HISS gives the (100) surface of Ag2GaBS4 [I-4] (5.5 Å film) an ionization energy of 6.21 eV. HSE predicts that a neutral O vacancy (next to 1 Fe and 1 Li) in LiFePb2O6 [R3] (40-atom cell, from the pure elements) (remark: doubtful: it includes the strain energy of another functional's geometry) has a formation enthalpy of 0.37 eV. r²SCAN gives the (100) surface of FeAsO₄ (ferric arsenate) [Pmn2₁, No. 31] (8.7-Å-thick slab) (remark: not the ground state) a net magnetization of 0.83 μB per atom. GGA-PBEsol predicts that the (100) surface of Fe₂Al [I4/mmm, No. 139] (7.2-Å-thick slab) has a workfunction of 3.96 eV. HSE12s+SOC gives Y3Ag2Si4 [C2/m] a computed electronic band gap of 0.00 eV. GGA-PBEsol gives ZnPb3Se4 [Pm-3m] a heat of formation of -0.40 eV/atom. r²SCAN+D3(BJ) gives AlNiTe₂Br₂ [P1̄, No. 2] (remark: doubtful: it includes the strain energy of another functional's geometry) an E_mix (ref. NiTeBr and AlTeBr, both C2/m) of 26.77 meV/atom. r²SCAN predicts that CsCa₂O₆I [R3, No. 146] has an average electron effective mass of 0.70 m_0. r²SCAN gives a neutral O vacancy in KAs₄O₆Br [P6/mmm, No. 191] (simulation box of 36 atoms) an avg. 1NN radial relaxation around the defect (+ outward, − inward) of -0.078 Å and a max. displacement of host atoms of 0.178 Å. rev-vdW-DF2 predicts that Li₂PdI₆ [P3̄1m, No. 162] has a K_0 of 14 GPa. GGA-PBEsol gives YNiAl₂ [Cmmm, No. 65] a lowest optical-branch frequency at the BZ center (negative for an imaginary mode) of 93.72 cm⁻¹. HISS gives the (110) surface of Hf2Ru [P4/mmm] (4.5 Å film) a density of states within about 0.2 eV of the Fermi energy of 0.703 states/eV per atom. PBEsol+DMFT gives Pt on the Rh site in LaMnRhGe₂ [I4̄m2, No. 119] (1 in every 6 substituted) a largest paramagnetic-state d-shell local moment at long times of 2.974 Bohr magnetons and a largest instantaneous d-shell magnetic moment of 3.267 Bohr magnetons. r²SCAN gives RbKGe₂H₆ [Pm, No. 6] a heat of formation of -0.18 eV/atom. HSE predicts that CuFeCoSn₂ [Pmma, No. 51] has a net magnetization of 0.94 μB per atom. r²SCAN predicts that F on the O site in MgH₆Cu₃O₆Cl₂ [P3̄m1, No. 164] (1 in every 18 substituted) has a total magnetic moment per cell of 8 Bohr magnetons and a maximum local spin moment of 0.701 Bohr magnetons. r²SCAN+rVV10 gives Hf substituting for Ti in C15 TiCo2 [Fd-3m] (1 in 8) a substitutional energy of -0.17 eV. HSE gives a neutral P vacancy in Al₂PAs [C2/m, No. 12] (32-atom supercell, referenced to the pure elements) (remark: doubtful: it includes the strain energy of another functional's geometry) a formation enthalpy of 1.90 eV. GGA-PBEsol predicts that FeCoNi₂ [P4/mmm, No. 123] has a density of states within about 0.4 eV of the Fermi energy of 0.845 states/eV per atom, a spin polarisation near the Fermi level of -43.65 % and a maximum local spin moment of 2.724 Bohr magnetons. r²SCAN predicts that the (100) surface of TaIr [Pmma] (6.9 Å film) has an average nearest-neighbour interatomic distance of 2.701 Å, a slab thickness between the outermost nuclei of 4.639 Å and a shortest nearest-neighbor distance of 2.654 Å. HSE predicts that Cu on the Sn site in ilmenite-type calcium stannate (1 in every 6 substituted) has a computed largest energy gap near the Fermi level of 2.165 eV, a computed E_LUMO − E_HOMO of 0.000 eV, a total magnetic moment per cell of 1 Bohr magnetons and a maximum local spin moment of 0.711 Bohr magnetons. When undoped CaSnO3 (R-3) is measured, the band gap is 4.4 eV (powder, optical absorption). GGA-PBEsol predicts that the (112̄0) surface of V₆Mo [R3̄, No. 148] (5.6-Å-thick slab) has a density of states within about 0.2 eV of the Fermi energy of 1.611 states/eV per atom. PET-OMAD-S (machine-learned potential) gives CsRbZn₂P₂ [P3̄m1, No. 164] a second-order elastic constant C44 of 17.82 GPa, a Poisson's ratio (Voigt–Reuss–Hill average) of 0.209, a longitudinal sound velocity v_l (polycrystalline) of 4.152 km s⁻¹, a transverse elastic wave velocity in the polycrystal of 2.517 km s⁻¹ and a θ_D^el of 278.2 K. LDA predicts that Sc on the Sr site in perovskite strontium hafnium sulfide (1 in every 8 substituted) (remark: doubtful: it includes the strain energy of another functional's geometry) has a substitutional energy of 1.15 eV.